MnRh2Al3 (P4/mmm, tetragonal), (001) plane strained biaxially by -0.75% by DFT-HSE06 → average volume per atom 13.6 Å3/atom
CuIn5S4Se4 (P-42m, tetragonal) by DFT-r2SCAN → average volume per atom 26.6 Å3/atom
LuAl (Pm-3m, cubic), +0.8% [001] uniaxial strain by DFT-PBEsol → density of states within about 0.2 eV of the Fermi energy 0.403 states/eV per atom, Fermi-surface average of vF 6.363 10⁵ m/s, E(ε) − E(0) 0.122 meV atom⁻¹, uniaxial stress (tension positive) 0.247 GPa
BeCuSb (R-3m) by PET-OMAD-S (machine-learned potential) → heat of formation 0.12 eV per atom
Na2BiInS4 (P2/m, monoclinic) by DFT-PBEsol (remark: without LO-TO splitting) → maximum zone-center phonon frequency (no LO-TO splitting) 274 1/cm
Y2CoGe (Amm2, orthorhombic) by DFT-PBEsol → heat of formation -0.57 eV per atom
lanthanum copper oxytelluride (P4/nmm, tetragonal) by DFT-r2SCAN → density 7.022 g/cc, average nearest-neighbor distance 2.524 Å, cell parameter a 4.178 Å, cell parameter along the c axis 9.376 Å, average distance from the La site to its 4 nearest neighbors 2.401 Å [measured: a = 4.178 Å (single crystal, 153 K, single-crystal X-ray diffraction)]
chalcopyrite silver indium telluride, +0.75% [110] uniaxial strain by DFT-HSE06 (remark: without LO-TO splitting) → maximum zone-center phonon frequency (no LO-TO splitting) 165 1/cm [measured: unstrained AgInTe2 (I-42d): highest zone-centre phonon = 168 cm⁻¹ (far-infrared reflectivity)]
ordered Sn0.2Ge0.8Se0.8Te0.2 (R3m, rhombohedral), (0001) plane strained biaxially by +1.5% by SevenNet-l3i5 (machine-learned potential) (remark: without LO-TO splitting) → maximum zone-center phonon frequency (no LO-TO splitting) 191 1/cm
SrAu2CuGe (Imm2, orthorhombic) by rVV10 → heat of formation -0.42 eV per atom
defect chalcopyrite zinc gallium telluride (I-4, tetragonal) by SOGGA → calculated band gap Eg 1.05 eV [measured: band gap = 1.35 eV (defect chalcopyrite, 298 K)]
copper germanium telluride (P31m, trigonal) by revTPSS (remark: doubtful: it includes the strain energy of another functional's geometry) → heat of formation 0.06 eV per atom [measured: Cu2GeTe3 (phase not stated): formation enthalpy = -92 kJ/mol (298 K, EMF)]
Na3WO3F3 (R3, rhombohedral), -1.2% [0001] uniaxial strain by DFT-HSE06 → calculated Eg (direct) 6.358 eV
Cd5OS4 (I-4m2, tetragonal) by DFT-PBEsol (remark: doubtful) → average high-frequency dielectric constant 6.969, average κL at 300 K 6.235 W/m-K, κL perpendicular to c at 300 K 7.100 W/m-K, isotopically pure lattice thermal conductivity κ_pure at 300 K, averaged over x, y and z 6.424 W/m-K, static refractive index n(0) averaged over directions 2.640
ordered In0.2Ga0.8Sb (I-4m2, tetragonal) by DFT-PBEsol → G_VRH 27.69 GPa, aggregate Young's modulus Y (VRH) 69.96 GPa, C11 90.21 GPa, C12 21.05 GPa, C13 36.31 GPa, C33 75.82 GPa
Ta3TiC4 (Pmmm, orthorhombic) by SOGGA → density of states within about 0.2 eV of the Fermi energy 0.330 states/eV per atom
K3In2Br5 (I4/mmm, tetragonal) by BLYP → calculated Eg (direct) 2.219 eV
Ti6Nb2VZn3 (Cmmm, orthorhombic), (001) plane strained biaxially by -1.2% by DFT-r2SCAN → density of states within about 0.4 eV of the Fermi energy 1.237 states/eV per atom, E(ε) − E(0) 1.861 meV atom⁻¹, mean in-plane stress σ∥ (positive = tensile) -1.808 GPa
Ti3ZnAl3Si2 (P-62m, hexagonal) by PBEsol+DMFT → maximum dynamically screened moment of a d shell in the paramagnetic state 0.209 Bohr magnetons, instantaneous d-shell moment (maximum over sites) 1.675 Bohr magnetons, ratio of the quasiparticle effective mass to the band mass 1.226
ordered In0.25Al0.75P0.75As0.25 (Pmm2, orthorhombic), P = 4.5 GPa by DFT-r2SCAN → average volume per atom 21.2 Å3/atom
CaY2AlO (P4/mmm) by DFT-HSE06 → K0 78 GPa
InSn (P63/mmc, hexagonal) by DFT-HSE06 (remark: without LO-TO splitting) → maximum zone-center phonon frequency (no LO-TO splitting) 129 1/cm
ordered BaZr0.5Ti0.5Se3 (Fm-3m, cubic) by DFT-r2SCAN → average volume per atom 27.4 Å3/atom
ordered Ge0.875Si0.125 (R3m, rhombohedral) by PET-OMat-S (machine-learned potential) → average volume per atom 23.4 Å3/atom